DFT results

PET-OMat-S (machine-learned potential) predicts that PbSi5Ge6 (space group P3m1) has a K0 of 62 GPa. TPSS predicts that HfTiV2N4 (space group No. 25) (remark: doubtful: it includes the strain energy of another functional's geometry) has a heat of formation of -1.41 eV per atom. GGA-PBEsol predicts that BaNbS3 (space group No. 221) (+1% biaxial strain in the (001) plane) has a D(E) averaged from about 0.2 eV below to about 0.2 eV above EF of 0.284 states/eV per atom, an energy relative to the unstrained structure of 2.316 meV/atom and an average in-plane stress (tensile positive) of 1.746 GPa. r²SCAN gives YAuCu4 (space group No. 216) a K0 of 131 GPa. r²SCAN predicts that Hg3Zn5S6Te2 (space group No. 156) has a heat of formation of -0.56 eV per atom. HSE predicts that CsTlSnF6 (space group No. 149) has a computed smallest valence-to-conduction band gap at the same k-point of 6.328 eV. r²SCAN gives NiAs-type barium monoxide (-3% biaxial strain in the (10-10) plane) an average electron effective mass of 0.57 m₀. When unstrained BaO (phase not stated) is measured, the electron mass is 0.86 m_e (500 to 700 K, polaron, Hall mobility). r²SCAN predicts that Ba4Ni (space group Fdd2) (+2% biaxial strain in the (001) plane, other dimensions held) has an average nearest-neighbor distance of 3.078 angstrom, a shortest center-to-vertex distance in the Ni coordination polyhedron of 3.009 angstrom and a distance from Ni to its farthest first-shell neighbor of 3.217 angstrom. r²SCAN predicts that Nb4Ga3 (space group P6/mmm) has a D(E) averaged from about 0.2 eV below to about 0.2 eV above EF of 0.757 states/eV per atom, a GH of 77.84 GPa, a Young's modulus (Voigt–Reuss–Hill average) of 202.8 GPa, an elastic stiffness constant C11 of 256.4 GPa, an elastic stiffness constant C12 of 142.7 GPa and an elastic stiffness constant C13 of 100.0 GPa. r2SCAN+D3(BJ) predicts that bismuthinite (bismuth trisulfide) (-1% uniaxial strain along [001]) has a lattice parameter a of 11.39 angstrom, a unit-cell parameter b of 3.991 angstrom, a c-axis length of 10.96 angstrom, a density of 6.856 g/cm^3, an average nearest-neighbor distance of 2.658 angstrom and a shortest center-to-vertex distance in the Bi coordination polyhedron of 2.611 angstrom. Experimentally, Bi2S3 (Pnma) has a = 11.354, b = 3.991, c = 11.188 Å (diffraction, on the paper's own axes). Experimentally, unstrained Bi2S3 (bismuthinite, Pnma) has a density of 6.781 g/cm³ (native mineral, specific gravity). r2SCAN+D3(BJ) predicts that C36H30O6 (space group No. 2) (remark: doubtful: the cell isn't fully relaxed) has an average volume per atom of 9.2 Å3/atom. GGA-PBEsol gives Mn3Pt (space group No. 223) (remark: not the ground state) a D(E) averaged from about 0.2 eV below to about 0.2 eV above EF of 1.430 states/eV per atom, a spin polarization around the Fermi energy of 7.38 % and a largest local spin magnetic moment μ_spin of 0.527 μB. As measured, Mn3Pt (cubic, Pm-3m) has an ordered moment of 3 μB (for Mn, 77 K).